DFT results

MoPt2-type VPt2 | SevenNet-l3i5 (machine-learned potential) | volume 14.8 Å³ per atom; vs measured: volume 14.39 Å³/atom (diffraction)